Computed values

Task: estimate the DFT-r2SCAN result for scandium [Fm-3m, #225].
Answer: atomic volume 25.2 A^3/atom
In experiments on Sc (Fm-3m), the volume is 23.41 Å³/atom (diffraction).

Q: What does DFT-PBE give for a (100)-oriented TiW2 surface [Fmmm, #69] (film 7.8 angstroms in thickness)?
A: The DOS within ~0.2 eV of E_F is 0.968 states/eV per atom.